Simulation summary

Formula	Space group	Case	Method	Remark	Result	experimental value
SnSi7C3Ge5	R3m	-	SCAN+rVV10	doubtful: it includes the strain energy of another functional's geometry	formation energy 0.3 eV/atom	-
Mg$_3$ZnPb$_2$S$_4$Se$_2$	P1, #1	(001)-plane biaxial strain: +0.75%	TPSSh	-	calculated lowest direct bandgap 2.758 eV	-
Ta$_4$RuCo$_7$	P2/m, #10	(001)-plane biaxial strain: +2.4%	SevenNet-0 (machine-learned potential)	-	atomic volume 13 A^3/atom	-
FeB	P-6m2, #187	uniaxial [1-100] strain of -0.75%	r2SCAN	-	⟨ε$_⊥$⟩ 0.186 %	-
BaGe$_3$S$_4$	Cmmm, #65	-	r2SCAN	-	polycrystalline transverse sound velocity 2.737 km/s; Debye temperature derived from elastic moduli 318.2 K	-
C$_{28}$H$_{26}$N$_4$S$_4$	P-1, #2	pressurized to 4.5 GPa	ωB97X	-	calculated band gap 4.4 eV	-
MnNi$_2$Co$_3$	C2/m, #12	-	HSE06	-	total magnetic moment per atom 1.8 μB per atom	-
Ir$_8$Ni$_3$	C2/m, #12	pressurized to 5 GPa	SOGGA11	-	DOS near E$_F$ (about ±0.4 eV) 1.234 states/eV per atom	-
Mn2CoMg	F-43m	-	SOGGA	not the ground state; without LO-TO splitting	highest phonon wavenumber at q = 0 (without LO–TO splitting) 354 cm⁻¹	-
Mg$_2$SnSi$_2$O$_8$	C2/m, #12	-	HSE06	-	calculated band gap 5.5 eV	-
Rb2K2HgP2	R-3m	-	M06-2X	-	calculated lowest direct bandgap 3.048 eV	-
Hg2SnSiAs4	Aem2	-	r2SCAN	doubtful: it includes the strain energy of another functional's geometry	formation energy 0.0 eV/atom	-
Ir$_2$AgCu$_3$Al$_2$	R3m, #160	(0001)-plane biaxial strain: -1%	PET-MAD-S 1.6 (machine-learned potential)	-	atomic volume 13 A^3/atom	-
PuSi3	Pm-3m	-	r2SCAN	not the ground state; doubtful	Poisson's ratio ν$_H$ in the Hill approximation 0.233; isotropic aggregate V$_P$ 4.693 km/s; polycrystalline transverse sound velocity 2.770 km/s; Debye temperature derived from elastic moduli 360.0 K	-
HfTi$_2$Pt$_4$Sb$_4$	Fmm2, #42	-	TPSS	-	calculated band gap 0.9 eV	-
Ta$_3$Ru$_3$Ga$_2$	R3m, #160	-	r2SCAN	-	DOS near E$_F$ (about ±0.2 eV) 0.590 states/eV per atom	-
PbSe	Pm-3m	at 6 GPa	GFN1-xTB (tight binding)	-	atomic volume 22 A^3/atom	PbSe (Fm-3m) at ambient pressure: volume 28.71 Å³/atom (diffraction)
Mg3Pd4Ga2	P-3m1	-1.2% biaxial strain in the (0001) plane	PBEsol	-	DOS near E$_F$ (about ±0.2 eV) 0.367 states/eV per atom; ⟨σ$_∥$⟩ (tension positive) -3.101 GPa	-
Sc$_3$As$_2$S	P-3m1, #164	-	r2SCAN	-	DOS near E$_F$ (about ±0.2 eV) 0.299 states/eV per atom; G$_{VRH}$ 64.82 GPa; polycrystalline Young's modulus (Hill) 158.0 GPa; stiffness matrix element C11 175.2 GPa; stiffness matrix element C12 47.39 GPa; stiffness matrix element C13 59.19 GPa	-
Pb$_3$SnS$_4$	Pmn2$_1$, #31	-	vdW-DF3-opt2	doubtful: it includes the strain energy of another functional's geometry	formation energy -0.6 eV/atom	-
PbGeSi$_4$N$_8$	I-4, #82	+3% shear deformation between [100] and [001]	mBJ	-	electron effective mass 0.46 m₀	-
1T-HfTe2	P-3m1	+1.5% shear strain between [1-100] and [11-20]	HSE06+D3(BJ)	-	calculated band gap 0.0 eV	-
Fr$_3$HCl$_2$	P-3m1, #164	-	HSE06+BSE	-	lowest direct exciton binding energy 1.022 eV; spectral position of the lowest-energy bright exciton 2.929 eV; index of refraction n at a wavelength of 589 nm accounting for electron-hole attraction 1.880	-
Pb3P2Se6	P-3	-2% uniaxial strain along [1-100]	r2SCAN	-	harmonic average of the effective mass of holes over crystal directions 0.329 m₀; energy difference ΔE with respect to the unstrained lattice 0.904 meV atom⁻¹; uniaxial stress (tension positive) -0.481 GPa	-
GaO	Imm2	-	r2SCAN	-	K$_0$ 73 GPa	-
In$_6$PBi$_2$Sb$_3$	Cm, #8	+3% uniaxial deformation along [001], cell otherwise fixed	PBEsol	-	DOS near E$_F$ (about ±0.4 eV) 0.113 states/eV per atom; energy difference ΔE with respect to the unstrained lattice 6.132 meV atom⁻¹; uniaxial stress (tension positive) 1.917 GPa	-
Cu$_6$MoO$_8$	Pm-3, #200	uniaxial [110] strain of -2.4%	SevenNet-0 (machine-learned potential)	-	energy difference ΔE with respect to the unstrained lattice 0.521 meV atom⁻¹; uniaxial stress (tension positive) -0.678 GPa	-
Al5N3As2	Cm	-	SOGGA	-	atomic volume 14 A^3/atom	-
NbC2	P6/mmm	-	r2SCAN	-	atomic volume 9 A^3/atom	-
ZrSi3O8	Cmmm	-	PBEsol	-	atomic volume 9 A^3/atom	-
Rb$_2$SiH$_6$	Fm-3m, #225	-	r2SCAN	-	atomic volume 15 A^3/atom	-
Sc$_4$GaN$_5$	I-4m2, #119	-	vdW-DF-C09	-	electron effective mass 0.91 m₀	-